Simulation summary

We ran GGA-PBEsol on substitutional Bi on the Te site (Bi_Te) in a sheet of Hf3S2Se2Te2 (sublattice concentration 1/6) and found that its vacuum work function is 5.08 eV.
We ran GGA-PBEsol on the (110) surface of TlBi [F-43m] (9.7 Å film) and found that its vacuum work function is 4.20 eV.
We ran PW91 on Co3Ag(100) [I4/mmm, #139] (3.7 Å thick film) and found that its vacuum work function is 4.12 eV.
We ran DFT-LDA on substitutional I on the Se site (I_Se) (site 3 of 3) in a sheet of W2MoS3Se3 (I doping level: 16.7%) (remark: doubtful) and found that its vacuum work function is 3.96 eV.
We ran RPBE+D3 on an isolated sheet of GeSe2 (germanium diselenide) [P-3m1, #164] (4 layers thick) (remark: doubtful) and found that its vacuum work function is 5.22 eV.
When RuCoSi2(001) [P21, #4] (13.7 Å thick film) is calculated with GGA-PBEsol, the vacuum work function is 4.60 eV.
When L12 lanthanum tristannide(111) [Pm-3m, #221] (13.7 Å thick film) is calculated with PW91, the vacuum work function is 3.68 eV.
We ran DFT-LDA on an isolated sheet of ScVTe10 [Amm2, #38] (2 layers thick) (remark: doubtful) and found that its vacuum work function is 4.92 eV.
We ran GGA-PBE on the (001) surface of rock-salt HfC [Fm-3m] (11.4 Å film) and found that its vacuum work function is 3.92 eV. Experiment gives HfC (Fm-3m) a work function of 3.3 eV (approximate value).
When HfTiSi2(010) [P21/m, #11] (5.6 Å thick film) is calculated with r2SCAN meta-GGA, the vacuum work function is 3.97 eV.
When TaW6(010) [Fmmm, #69] (6.7 Å thick film) is calculated with r2SCAN meta-GGA, the vacuum work function is 4.92 eV.
When a neutral Pb vacancy defect (Vac_Pb) in a sheet of PbS (lead sulfide) (36-site supercell) is calculated with WC, the vacuum work function is 4.64 eV.
We ran DFT-LDA on an isolated sheet of ZrSnS2Se2 [Pm, #6] (2 layers thick) (remark: doubtful) and found that its vacuum work function is 6.28 eV.
When Co2NiSi6(100) [I4/mmm, #139] (5.6 Å thick film) is calculated with GGA-PBEsol, the vacuum work function is 4.94 eV.
When the (10-10) surface of PdTe2 [P-3m1] (7.1 Å film) is calculated with GGA-PBE, the vacuum work function is 4.79 eV.
We ran r2SCAN meta-GGA on a (0001) thin film of CoNi2 (slab thickness ca. 12 Å, Miller indices {111} in the underlying cubic lattice, Pt substitution at the outermost Ni positions) and found that its vacuum work function is 4.97 eV.
When CsCl-type LaZn(110) (13.3 Å thick film) is calculated with PBE+D4, the vacuum work function is 3.03 eV.
When CeRh2P2(100) [P4/nmm, #129] (4.1 Å thick film) is calculated with WC, the vacuum work function is 4.21 eV.
We ran WC on a (100) thin film of NbMo (ca. 8 Å thick) and found that its vacuum work function is 3.35 eV.
When Ru2Sb2TeS(001) [P21, #4] (12.0 Å thick film) is calculated with GGA-PBEsol, the vacuum work function is 4.11 eV.
We ran DFT-LDA on an isolated sheet of 3R-tantalum disulfide (3 layers thick) and found that its vacuum work function is 6.22 eV. Experiment gives TaS2 (P63/mmc) a work function of 5.6 eV.
We ran GGA-PBEsol on a (001) thin film of CoPt (~9 Å slab cut parallel to {10-10} of the hexagonal parent structure, with Fe occupying the outermost Pt sites) and found that its vacuum work function is 4.87 eV.
When the (001) surface of B20 MnSi [P213] (4.5 Å film) is calculated with GGA-PBEsol, the vacuum work function is 4.46 eV.
We ran r2SCAN meta-GGA on Zr2TaC2N(001) [I4/mmm, #139] (13.7 Å thick film) and found that its vacuum work function is 2.88 eV.
We ran r²SCAN+D3(BJ) on a sheet of HfTiSe2Te2 [Pm] (1 layer) (remark: doubtful) and found that its vacuum work function is 4.99 eV.
When θ-tantalum nitride(11-20) [P-6m2, #187] (8.9 Å thick film) is calculated with GGA-PBE, the vacuum work function is 4.44 eV. In experiments on TaN (phase not stated), the work function is 4.3 eV (film, approximate, gate metal).
We ran HSEsol on the (100) surface of rutile VO2 [P42/mnm] (11.3 Å film) (remark: doubtful: this k-mesh is coarse for a metal) and found that its vacuum work function is 6.16 eV. Measurements on VO2 (P21/c) find a work function of 4.81 eV.
When NiAs-type AuSn(10-10) (3.8 Å thick film) is calculated with r²SCAN+D3(BJ)-ATM, the vacuum work function is 4.45 eV.
We ran GGA-PBE on TiCoNi2Al2(11-20) [P3m1, #156] (8.2 Å thick film) and found that its vacuum work function is 4.54 eV.
When CaBe2Ge2-type LaNi2As2(100) (8.4 Å thick film) is calculated with GGA-PBE, the vacuum work function is 3.95 eV.
When NiAs-type molybdenum mononitride(10-10) (5.0 Å thick film) is calculated with GGA-PBE, the vacuum work function is 4.82 eV. When MoN (phase not stated) is measured, the work function is 5.33 eV (capacitor top electrode material).
We ran GGA-PBE on HfTiNbN3(010) [Imm2, #44] (6.5 Å thick film) and found that its vacuum work function is 2.54 eV.